DFT results

## monoclinic scandium dioxide (C2/m, monoclinic), +2.4% biaxial (001) strain at constant perpendicular cell length
r2SCAN results
hole effective mass (harmonic mean over directions): 1.983 m_e
half-trace of the in-plane stress tensor (compression negative): 9.536 GPa

## ScHSSe (Cmc21), +1% biaxial strain in the (010) plane
rev-vdW-DF2 results
threshold energy for strong absorption (10 per micrometer): 2.038 eV
reflectance at 589 nm: 30.20 %
RI at 589 nm: 3.332
extinction coefficient κ (λ = 589 nm): 0.574
RI at 193 nm: 1.845
extinction coefficient κ (λ = 193 nm): 1.206

## SrCa3Po4 (Pm-3m)
vdW-DF-C09 results
softest optical mode frequency at q = 0 (negative if unstable): 37.14 cm⁻¹

## ZnCdSb8 (P-1)
PBEsol results
mass density: 6.525 g/cm3
average nearest-neighbor distance: 2.809 Å
unit cell dimension a: 5.841 Å
unit-cell edge length b: 6.048 Å
cell parameter along the c axis: 8.382 Å
mean distance between the Sb site and its first-shell neighbors: 2.853 Å

## tetragonal Al2Co3Si (P4/mmm, tetragonal), alternating spin-up and spin-down (100) planes
mBEEF results
net magnetization: 0.00 Bohr magnetons per atom

## monoclinic aluminium arsenate (C2, monoclinic)
HSE06 results
atomic volume: 15.8 Å^3/atom
lab value: AlAsO4 (P3121): volume 13.63 Å³/atom (293 K, diffraction)

## tetragonal CuPdZr2 (P4/mmm, tetragonal), -1% strain applied along the [110] axis
PBEsol+DMFT results
largest lasting magnetic moment of any d shell in the paramagnetic regime: 0.023 μB
maximum instantaneous local moment of a d shell: 0.816 μB
quasi-particle mass in units of the bare band mass: 1.005

## AgNSiO (Cmcm)
LDA results
atomic volume: 15.4 Å^3/atom

## cubic barium nickelate (Pm-3m, cubic)
r2SCAN results
formation energy from the elements: -1.65 eV atom⁻¹

## orthorhombic Au2BiCo10In3 (Pmmm, orthorhombic)
MACE-MPA-0 (machine-learned potential) results
softest optical mode frequency at q = 0 (negative if unstable): -62.43 cm⁻¹

## monoclinic AgAu2Sn6 (C2/m, monoclinic)
SCAN+rVV10 results
DOS within ~0.2 eV of EF: 0.400 states/eV per atom

## orthorhombic Co2Pt7 (Fmmm, orthorhombic)
PET-OMat-S (machine-learned potential) results
bulk modulus B: 215 GPa

## trigonal Hf4S9SeZr (P3m1, trigonal)
vdW-DF results
conduction-band effective mass: 0.76 m_e

## Pu4BiN3 (Pm-3m)
rVV10 results
net magnetization: 2.50 Bohr magnetons per atom

## cubic KO6SnTa2 (Fm-3m, cubic)
r2SCAN results
VRH Poisson's ratio: 0.319
vL (polycrystal): 6.414 km/s
isotropic aggregate VS: 3.310 km/s
elastic-constant Debye temperature TD: 469.5 K

## triclinic As6Ge3Mg4P2Si (P1, triclinic)
HSE06 results
calculated energy gap: 1.92 eV